{"compound": "Hf3NbTi2N6", "space_group": "C2/m, No. 12", "method": "DFT (r2SCAN)", "formation energy [eV/atom]": -1.8}
{"compound": "Ti3Cr2Al2C3", "space_group": "R-3m, No. 166", "method": "DFT-PBE", "formation energy [eV/atom]": -0.5}
{"compound": "W2IrAg", "space_group": "Pmm2", "method": "PET-OMat-S (machine-learned potential)", "formation energy [eV/atom]": 0.2}
{"compound": "WPt3SSe7", "space_group": "P3m1, No. 156", "method": "DFT-PBE", "remark": "doubtful: it includes the strain energy of another functional's geometry", "formation energy [eV/atom]": -0.3}
{"compound": "Co2AgAl3", "space_group": "Cm", "method": "SCAN", "remark": "doubtful: it includes the strain energy of another functional's geometry", "formation energy [eV/atom]": -0.2}
{"compound": "Y2Mn2O3S3", "space_group": "P-4m2, No. 115", "method": "PW91", "remark": "doubtful: it includes the strain energy of another functional's geometry", "formation energy [eV/atom]": -1.8}
{"compound": "CrAl2B6", "space_group": "R-3m, No. 166", "method": "DFT (r2SCAN)", "remark": "doubtful: it includes the strain energy of another functional's geometry", "formation energy [eV/atom]": -0.2}
{"compound": "MgSb2O6 (magnesium antimonate)", "space_group": "Cmmm, No. 65", "method": "DFT-PBE", "formation energy [eV/atom]": -1.7, "lab value": "MgSb2O6 (P42/mnm): formation enthalpy = -1733 kJ/mol (at 298 K, from the Gibbs energy and entropy)"}
{"compound": "Ta2TiSi6", "space_group": "C222, No. 21", "method": "DFT-PBEsol", "formation energy [eV/atom]": -0.6}
{"compound": "Ba2TiNbO6", "space_group": "P4/mmm, No. 123", "method": "rVV10", "remark": "doubtful: it includes the strain energy of another functional's geometry", "formation energy [eV/atom]": -3.2}
{"compound": "TiWRu2", "space_group": "P4/mmm", "method": "DFT-PBE", "remark": "doubtful: it includes the strain energy of another functional's geometry", "formation energy [eV/atom]": -0.2}
{"compound": "Hf4Co7Ge6", "space_group": "Im-3m, No. 229", "method": "DFT-PBE", "remark": "doubtful: it includes the strain energy of another functional's geometry", "formation energy [eV/atom]": -0.5}